Simulation summary

| crystal | symmetry | case | functional | remark | result | measured |
|---|---|---|---|---|---|---|
| orthorhombic ordered Zr$_{0.5}$Ti$_{1.5}$VN$_3$ | Pmm2, #25 | biaxially strained by -1.6% in the (001) plane | DFT-PBEsol | - | density of states within about 0.4 eV of the Fermi level 0.550 states/eV per atom; energy relative to the unstrained cell 9.065 meV/atom; mean in-plane stress, positive in tension -9.691 GPa | - |
| ScIn2AlO6 | R3 | - | DFT (r2SCAN) | - | computed smallest direct gap 3.682 eV | - |
| trigonal In$_2$GaAl$_3$P$_6$ | P3m1, #156 | using the In$_2$GaAl$_3$As$_6$ cell parameters | PET-OMat-S (machine-learned potential) | - | shear modulus (Hill average) 36.60 GPa; Young's modulus (Hill average) 83.67 GPa; elastic constant C11 89.95 GPa; elastic constant C12 16.83 GPa; elastic constant C13 8.94 GPa; elastic constant C33 102.3 GPa | - |
| orthorhombic TiGeO$_4$ | Cmmm, #65 | - | DFT-PBEsol | doubtful | mean electronic relative permittivity 5.975 | - |
| GeSi3O8 | P2/m | -2% biaxial strain in the (010) plane | DFT-PBEsol | - | lattice constant a 4.163 Å; lattice constant b 2.762 Å; lattice constant c 8.350 Å; density 4.927 g/cm³; mean distance to the nearest neighbour 1.774 Å; shortest distance from Ge to its first shell of neighbours 1.841 Å | - |
| GaP | - | - | MACE-MPA-0 (machine-learned potential) | - | volume 20.9 Å³/atom | volume = 20.24 Å³/atom (diffraction) |
| WSSe | - | 2D sheet, +0.8% in-plane biaxial strain | DFT-PBEsol | without LO-TO splitting | top optical phonon 415 cm-1 | - |
| rock-salt InN | - | under 6 GPa | DFT-PBEsol | without LO-TO splitting | top optical phonon 310 cm-1 | InN (F-43m): highest zone-centre phonon = 457 cm⁻¹ (film, Raman scattering) |
| SnSi2O6 | C222 | -2.4% uniaxial strain along [010] | HSE06@PBE | - | computed band gap 5.17 eV | - |
| orthorhombic TiVSi$_2$ | Immm, #71 | uniaxial strain ∥ [001]: +2% | MACE-MPA-0 (machine-learned potential) | - | energy relative to the unstrained cell 2.187 meV/atom; uniaxial stress, positive in tension 2.481 GPa | - |
| cubic RuGe | Pm$\bar{3}$m, #221 | - | RPBE | - | bulk modulus 202 GPa | - |
| Ge2Si | I-4m2 | -1% biaxial strain in the (110) plane | PET-MAD-S 1.6 (machine-learned potential) | - | energy relative to the unstrained cell 1.612 meV/atom; mean in-plane stress, positive in tension -1.218 GPa | - |
| rutile SnO$_2$ | P4$_2$/mnm, #136 | uniaxial strain ∥ [100]: +1% | PBE+D3 | - | hole mass (harmonic mean over directions) 1.564 m_e | - |
| hexagonal Os | P6$_3$/mmc, #194 | biaxially strained by +2% in the (11$\bar{2}$0) plane | SevenNet-l3i5 (machine-learned potential) | - | volume 14.6 Å³/atom | unstrained Os (P63/mmc): volume = 13.98 Å³/atom (diffraction) |
| W2Mo2Se7Te | P3m1 | - | SevenNet-0+D3(BJ) (machine-learned potential) | - | energy of formation -0.63 eV/atom | - |
| orthorhombic KNbWO$_6$ | Imma, #74 | - | DFT-PBEsol | - | density 4.926 g/cm³; mean distance to the nearest neighbour 2.023 Å; lattice constant a 7.289 Å; lattice constant b 7.331 Å; lattice constant c 10.39 Å; mean distance from the K site to its 18 nearest neighbours 3.574 Å | - |